Simulation summary

rhombohedral YNaS2 (space group R-3m, rhombohedral) by DFT (r2SCAN) (remark: without LO-TO splitting) => highest optical phonon frequency at Γ 278 cm⁻¹; vs experimental value: highest zone-centre phonon = 279 cm⁻¹ (powder, Raman)
Hf2ZrCN2 (space group P3m1) by hybrid DFT (HSE06) (remark: without LO-TO splitting) => highest optical phonon frequency at Γ 614 cm⁻¹
monoclinic ZrHf2N4 (space group C2/m, monoclinic) by DFT (r2SCAN) (remark: doubtful) => ε∞ (isotropic average) 8.816, long-wavelength index of refraction (isotropic average) 2.969
tetragonal ZnNaAsO4 (space group I-4, tetragonal) by DFT (LDA) (remark: doubtful: it relaxed to a cell whose proportions differ from the given one's by over 8%) => atomic volume 13.2 Å3/atom
trigonal LiCsGeF6 (space group P312, trigonal) by DFT (r2SCAN) => lowest optical-branch frequency at the BZ center (negative for an imaginary mode) 50.40 cm⁻¹, ε∞ (isotropic average) 1.931, long-wavelength index of refraction (isotropic average) 1.390, birefringence (ne − no) 0.011
trigonal TiGe2O6 (space group P-31m, trigonal) by WC => compression modulus 235 GPa
Li2RaGeSe4 (space group I-42m), +1.6% biaxial strain in the (001) plane by hybrid DFT (HSE06) => strain perpendicular to the (001) plane -1.585 %
RbCO3 (space group R-3c) by DFT (LDA) => compression modulus 17 GPa